Simulation summary

PBE+D3(BJ) predicts that tetragonal BiOCl (P4/nmm) (+2% uniaxial strain along [001]) (remark: without LO-TO splitting) has a highest phonon wavenumber at q = 0 (without LO–TO splitting) of 469 cm⁻¹.

DFT-PBEsol predicts that LiInSe2 (Pna2_1) (-3% biaxial strain in the (010) plane, other dimensions held) (remark: without LO-TO splitting) has a highest phonon wavenumber at q = 0 (without LO–TO splitting) of 398 cm⁻¹.

DFT-PBEsol predicts that InAlPSb (P-4m2) (-3% uniaxial strain along [100]) (remark: without LO-TO splitting) has a highest phonon wavenumber at q = 0 (without LO–TO splitting) of 378 cm⁻¹.

AM05 predicts that galena (PbS) (Fm-3m) (remark: without LO-TO splitting) has a highest phonon wavenumber at q = 0 (without LO–TO splitting) of 83 cm⁻¹. When PbS (Fm-3m) is measured, the highest zone-centre phonon is 65 cm⁻¹ (at 300 K).

PBE+D4 gives CuLi2Sb (Fm-3m) (on the lattice of NaLi2Sb) (remark: without LO-TO splitting) a highest phonon wavenumber at q = 0 (without LO–TO splitting) of 252 cm⁻¹.

MACE-MPA-0 (machine-learned potential) predicts that YNdO3 (P3m1) (remark: without LO-TO splitting) has a highest phonon wavenumber at q = 0 (without LO–TO splitting) of 472 cm⁻¹.

MACE-MPA-0+D3(BJ) (machine-learned potential) gives ordered Hf0.8Zr0.2Se2 (P-3m1) (remark: without LO-TO splitting) a highest phonon wavenumber at q = 0 (without LO–TO splitting) of 231 cm⁻¹.

PET-OMat-S (machine-learned potential) predicts that RuCoNi2Si8 (P2/m) (remark: without LO-TO splitting) has a highest phonon wavenumber at q = 0 (without LO–TO splitting) of 379 cm⁻¹.

DFT-PBE predicts that Mg4ZrN4 (P-43m) (+1.5% biaxial strain in the (001) plane, other dimensions held) (remark: without LO-TO splitting) has a highest phonon wavenumber at q = 0 (without LO–TO splitting) of 619 cm⁻¹.

DFT-PBEsol gives TiSiN2O (Cc) (+0.5% uniaxial strain along [001]) (remark: without LO-TO splitting) a highest phonon wavenumber at q = 0 (without LO–TO splitting) of 947 cm⁻¹.

rigid-ion Morse (force field) gives alpha-PbO2-type TiO2 (-1.5% uniaxial strain along [001]) (remark: without LO-TO splitting) a highest phonon wavenumber at q = 0 (without LO–TO splitting) of 856 cm⁻¹. As measured, unstrained TiO2 (rutile, P42/mnm) has a highest zone-centre phonon of 826 cm⁻¹ (single crystal, B2g mode).

WC gives ordered TlCl0.5Br0.5 (R-3m) (remark: without LO-TO splitting) a highest phonon wavenumber at q = 0 (without LO–TO splitting) of 132 cm⁻¹.

DFT-PBE predicts that FeB-type TiSi (Pnma) (+2% uniaxial strain along [001]) (remark: without LO-TO splitting) has a highest phonon wavenumber at q = 0 (without LO–TO splitting) of 445 cm⁻¹.

GFN1-xTB (tight binding) gives hexagonal close-packed Ru (+1% biaxial strain in the (0001) plane) (remark: without LO-TO splitting) a highest phonon wavenumber at q = 0 (without LO–TO splitting) of 200 cm⁻¹.

PET-OMat-S (machine-learned potential) gives ordered Cd0.5Zn0.5O (R3m) (+1% uniaxial strain along [0001]) (remark: without LO-TO splitting) a highest phonon wavenumber at q = 0 (without LO–TO splitting) of 512 cm⁻¹.

PBE+D3(BJ) gives 1T-HfSe2 (-1% biaxial strain in the (0001) plane) (remark: without LO-TO splitting) a highest phonon wavenumber at q = 0 (without LO–TO splitting) of 224 cm⁻¹.